DFT results

With LDA, we obtain for wurtzite zinc telluride (P6<sub>3</sub>mc, no. 186) a volume per atom of 26.7 Å3/atom. Experimentally, it has a volume of 27.59 Å³/atom (diffraction). Calculations on trigonal tellurium (P3<sub>1</sub>21, no. 152) (+0.75% biaxial strain in the (11-20) plane) with PBE+D3(BJ) yield a volume per atom of 32.2 Å3/atom. Experimentally, unstrained Te (P3221) has a volume of 33.77 Å³/atom (diffraction).